First-principles data

At the r²SCAN level, Sc2C [R-3m] shows a volume per atom of 17.7 Å³/atom.
At the GGA-PBEsol level, Mg3Sb2 [P-3m1] (at 2 GPa) shows a volume per atom of 24.8 Å³/atom. Experiment gives Mg3Sb2 (P-3m1) at ambient pressure a volume of 26.18 Å³/atom (diffraction).
According to PET-OMAD-S (machine-learned potential), InAl2P2As [I-4m2] (+3% isotropic strain within the (001) plane) has a volume per atom of 23.4 Å³/atom.
According to PBEsol+D3(BJ), GaAlAs2 [P3m1] (at 8 GPa) has a volume per atom of 20.3 Å³/atom.
According to r²SCAN, TaMo [P4/nmm] (4 + 4 superlattice) has a volume per atom of 16.8 Å³/atom.
At the PET-OMat-S (machine-learned potential) level, gamma-titanium aluminide [P4/mmm] shows a volume per atom of 16.2 Å³/atom.
According to SevenNet-l3i5 (machine-learned potential), Ag [Fm-3m] has a volume per atom of 18.1 Å³/atom. When it is measured, the volume is 17.05 Å³/atom (293 K, diffraction).
According to GGA-PBEsol, strontium disilicide (SrSi2) [P-3m1] has a volume per atom of 22.7 Å³/atom. When SrSi2 (P4332) is measured, the volume is 23.04 Å³/atom (diffraction).